Calculated properties

A 2D sheet of W$_{2}$S$_{3}$Se (+2% uniaxial strain along the shortest lattice vector) was studied in PBE (remark: doubtful), where its ionization energy equals 5.35 eV.

Within r²SCAN, C$_{3}$Si$_{7}$ (R3m) is found to have a density of 2.840 g/cm³, a mean distance to the nearest neighbour of 1.980 Å, a lattice constant a of 3.306 Å, a lattice constant c of 43.12 Å and a mean distance from the C site to its 4 nearest neighbours of 1.970 Å.

Within PBEsol, RuSe$_{2}$ (Pnnm) is found to have a longest distance from Ru to its first shell of neighbours of 2.456 Å.

CaAuAs (P6$_{3}$/mmc) (biaxial ε$_{∥}$ = +2%, (10-10) plane) was studied in vdW-DF-cx, where its lowest optical phonon at the zone centre (negative if imaginary) equals -37.01 cm⁻¹.

Within PET-OMat-S (machine-learned potential), ZnAl$_{4}$ (R-3m) is found to have an elastic constant C44 of 23.18 GPa.

Ti3Al5 (Pmmm) was studied in PBE, where its density of states within about 0.2 eV of the Fermi level equals 0.582 states/eV per atom.

PbSnPF (Amm2) was studied in PBEsol, where its density of states within about 0.2 eV of the Fermi level equals 0.258 states/eV per atom and its mean Fermi velocity equals 5.337 10⁵ m/s.

SnPtS$_{3}$Se (P3m1) (biaxial ε$_{∥}$ = +1.6%, (0001) plane) was studied in HSE06@PBE, where its calculated band gap equals 1.05 eV.

Within PBE, KInSTe (Pmm2) is found to have a density of states within about 0.2 eV of the Fermi level of 0.052 states/eV per atom.

Ta$_{2}$Nb$_{2}$Mo$_{2}$C$_{3}$ (C2/m) was studied in PBE, where its density of states within about 0.2 eV of the Fermi level equals 0.372 states/eV per atom.

Fe (I4/mmm) (+1% biaxial strain in the (001) plane) was studied in PBE, where its density of states within about 0.4 eV of the Fermi level equals 1.350 states/eV per atom, its largest spin moment on one atom equals 1.585 μB, its energy relative to the unstrained cell equals 3.035 meV/atom and its mean in-plane stress, positive in tension equals 4.591 GPa. In experiments on unstrained Fe (γ (fcc), Fm-3m), the ordered moment is 0.7 μB (for Fe, approximate, metastable γ-Fe at low temperature).

Within PBE, PtFe (Pm-3m) (lattice fixed to that of CoFe) is found to have a net moment of 1.46 μB/atom. When unstrained PtFe (P4/mmm) is measured, the net moment is 1.7 μB/atom.

Within r²SCAN, Ta2ZrN3 (P-62m) is found to have an energy of formation of -1.43 eV/atom.

Within PBEsol, LiIn$_{3}$ (Pm-3m) is found to have a density of 6.493 g/cm³, a mean distance to the nearest neighbour of 3.167 Å, a lattice constant a of 4.479 Å and a mean distance from the Li site to its 12 nearest neighbours of 3.167 Å.

Hf$_{2}$S$_{3}$O (P2$_{1}$) (biaxial ε$_{∥}$ = +1.2%, (001) plane) was studied in PBE, where its mean electron mass equals 0.91 m_e.

Within PET-OMAD-S (machine-learned potential), Cs$_{2}$NaInI$_{6}$ (P4/mmm) is found to have an energy of formation of -1.16 eV/atom.

Within PBEsol, CsCl-type RuSi (uniaxial [110] strain of -1%) (remark: doubtful) is found to have a density of states within about 0.2 eV of the Fermi level of 0.133 states/eV per atom.

lonsdaleite (C) (P63/mmc) (+1.6% biaxial strain in the (0001) plane, other dimensions held) was studied in revPBE+D3(BJ), where its hole mass (harmonic mean over directions) equals 0.456 m_e, its energy relative to the unstrained cell equals 11.43 meV/atom and its mean in-plane stress, positive in tension equals 19.70 GPa. When unstrained C (diamond, Fd-3m) is measured, the hole mass is 0.75 m_e (298 K).

GaSc3AlN5 (Cm) was studied in PET-OMAD-S (machine-learned potential), where its shear modulus (Hill average) equals 133.7 GPa, its Young's modulus (Hill average) equals 331.2 GPa, its Poisson's ratio (Hill average) equals 0.239, its longitudinal speed of sound in a polycrystal equals 8.943 km/s, its transverse speed of sound in a polycrystal equals 5.238 km/s and its elastic Debye temperature equals 795.2 K.

Within PBE, Sn$_{5}$Si$_{9}$ (R3m) (+2.4% [11-20] uniaxial strain, lateral dimensions fixed) is found to have a mean distance to the nearest neighbour of 2.485 Å, a shortest distance from Si to its first shell of neighbours of 2.360 Å and a longest distance from Si to its first shell of neighbours of 2.641 Å.

Within PBEsol, Cd$_{2}$SeTe (P3m1) (biaxial ε$_{∥}$ = +1.6%, (0001) plane) (remark: without LO-TO splitting) is found to have a top optical phonon of 174 cm-1.

Cd$_{2}$HgS$_{3}$ (P3m1) was studied in PBE, where its calculated smallest direct gap equals 0.352 eV.

Within PBEsol, Ta2Ru2NiCo3 (C2/m) is found to have a calculated band gap of 0.00 eV.

Within rev-vdW-DF2, Sn$_{2}$ZrTiO$_{6}$ (Pmm2) (uniaxial [010] strain of +1.5%) (remark: doubtful) is found to have a mean electron mass of 0.52 m_e.

Al$_{4}$B$_{4}$N$_{7}$Sb (Pmm2) was studied in r2SCAN+D3(BJ), where its density equals 2.964 g/cm³, its mean distance to the nearest neighbour equals 1.622 Å, its lattice constant a equals 2.903 Å, its lattice constant b equals 13.58 Å, its lattice constant c equals 5.272 Å and its mean distance from the Sb site to its 3 nearest neighbours equals 1.999 Å.

Within HSE06@PBE, cotunnite-type BaI$_{2}$ is found to have a calculated band gap of 4.40 eV.

rhodochrosite (manganese carbonate) (No. 167) (-0.5% uniaxial strain along [11-20]) was studied in PBE+U, where its largest spin moment on one atom equals 4.662 μB. In experiments on unstrained MnCO3 (calcite, R-3c), the ordered moment is 5 μB (for Mn).

Within LAK, LaPd2Ga3 (P6/mmm) (+2.4% biaxial strain in the (10-10) plane) is found to have a density of states within about 0.2 eV of the Fermi level of 0.374 states/eV per atom.

HfSiC2 (P3m1) was studied in HSE06@PBE, where its calculated band gap equals 1.39 eV.

Within PET-MAD-S 1.6 (machine-learned potential), Hf$_{3}$P$_{2}$S$_{3}$ (P-62m) (biaxial ε$_{∥}$ = -1.5%, (0001) plane) is found to have an energy relative to the unstrained cell of 10.28 meV/atom and a mean in-plane stress, positive in tension of -5.848 GPa.

Within PBE, PtPd$_{2}$NiSi$_{4}$ (Pm) (biaxial ε$_{∥}$ = +1%, (001) plane) is found to have a volume of 14.7 Å³/atom.

Mg$_{2}$SnSiO$_{6}$ (R3) was studied in PBEsol+D3(BJ), where its elastic Debye temperature equals 700.4 K.